When Al2Ga2P3Sb (R3m, No. 160) is calculated with AM05 (remark: doubtful: it includes the strain energy of another functional's geometry), the formation energy is -0.3 eV per atom.

When Mg2O8SiSnZn2 (C2/m, No. 12) is calculated with LDA (remark: doubtful), the directional harmonic mean hole mass ⟨1/mh*⟩⁻¹ is 1.902 m₀.

When Ba2In2O5 (C2/m, No. 12) is calculated with r2SCAN, the min. optical phonon freq. at Γ (imag. as negative) is 83.86 cm^-1, the average electronic part of the relative permittivity is 4.085 and the polarization-averaged long-wavelength refractive index is 2.021.

We ran r2SCAN on Br6InSeTl (I-4, No. 82) and found that its V/N is 32 Å3/atom.

We ran PBEsol on CdF2H2MgO2 (Pm, No. 6) and found that its formation energy is -2.0 eV per atom.

We ran SCAN+rVV10 on GeMg2O4 (Cmc21, No. 36) and found that its formation energy is -2.6 eV per atom.

When L21 Co2GeMn (+1.6% uniaxial strain along [111], other dimensions held) is calculated with r2SCAN, the mean nearest-neighbour distance is 2.466 angstrom, the shortest bond length from Mn to its first coordination sphere is 2.467 angstrom and the maximum distance from Mn to its first-shell neighbors is 2.498 angstrom.

We ran PBEsol on Cs5F2H3 (C2/m, No. 12) (+1.2% biaxial strain in the (001) plane) (remark: without LO-TO splitting) and found that its highest-frequency Γ mode without LO–TO splitting is 645 cm^-1.

We ran SevenNet-0 (machine-learned potential) on CGaHf2 (P63/mmc, No. 194) and found that its bulk modulus B0 is 123 GPa.

When CrV3 (Fm-3m, No. 225) is calculated with HSE06, the calculated energy band gap is 0.0 eV.

We ran r2SCAN on IrRu (C2/m, No. 12) and found that its V/N is 14 Å3/atom.

We ran HISS on RhV (Cmmm, No. 65) (+1.5% biaxial strain in the (100) plane) (remark: without LO-TO splitting) and found that its highest-frequency Γ mode without LO–TO splitting is 381 cm^-1.

We ran WC on CsF6Fe (R-3m, No. 166) (on the lattice of CsOsF6) (remark: without LO-TO splitting) and found that its highest-frequency Γ mode without LO–TO splitting is 670 cm^-1.

When Mo2SSe2Te (P3m1, No. 156) is calculated with HISS+SOC, the mean density of states in a window of roughly ±0.2 eV centred on EF is 0.254 states/eV per atom.

When W2Mo (Cmmm) is calculated with GAM, the V/N is 16 Å3/atom.

When ScAuAg2 (I4/mmm) is calculated with PBEsol (remark: without LO-TO splitting), the highest-frequency Γ mode without LO–TO splitting is 217 cm^-1.

We ran LDA on Mg4Se5Zn (I4/m, No. 87) (remark: doubtful) and found that its average electronic part of the relative permittivity is 7.864 and its polarization-averaged long-wavelength refractive index is 2.804.

When CdGeO5Zr (C2/c, No. 15) is calculated with r2SCAN (remark: without LO-TO splitting), the highest-frequency Γ mode without LO–TO splitting is 860 cm^-1.

We ran r2SCAN on CaAlSiN3 (P21) and found that its V/N is 12 Å3/atom.

We ran r2SCAN on AlAu2Cd (P4/mmm, No. 123) and found that its V/N is 18 Å3/atom.

We ran PBEsol on MoRh2Ti3 (P4/mmm, No. 123) and found that its stiffness matrix element C33 is 340.3 GPa, its stiffness matrix element C44 is 52.44 GPa, its Drude plasma energy ħω_p averaged over directions is 3.755 eV, its Drude ħω_p (ab-plane component) is 4.023 eV, its ωp ∥ c is 3.151 eV and its directionally averaged resistivity–mean free path product is 12.80 10⁻¹⁶ Ω m².

We ran PBEsol on MoNbTaW (P4mm, No. 99) and found that its mean density of states in a window of roughly ±0.2 eV centred on EF is 0.601 states/eV per atom, its ⟨vF⟩ is 7.218 10⁵ m/s, its VRH shear modulus G is 86.01 GPa, its Young's modulus (Voigt–Reuss–Hill average) is 231.3 GPa, its stiffness matrix element C11 is 402.2 GPa and its stiffness matrix element C12 is 171.7 GPa. In the lab, MoNbTaW (Im-3m) shows a Young's modulus of 220 GPa (296 K, from compression stress-strain curve, compression test).

We ran optPBE-vdW on Pd3Zr (Pm-3m, No. 221) and found that its min. optical phonon freq. at Γ (imag. as negative) is 129.1 cm^-1.

We ran TM on LaMnSi (P4/nmm) (on the lattice of LaMnGe) and found that its mean density of states in a window of roughly ±0.2 eV centred on EF is 0.669 states/eV per atom, its spin polarization near the Fermi level is -73.92 % and its maximum site-projected spin moment is 2.010 μB. Experimentally, unstrained LaMnSi (P4/nmm) has an ordered moment of 3.27 μB (powder, for Mn, 1.4 K, neutron diffraction).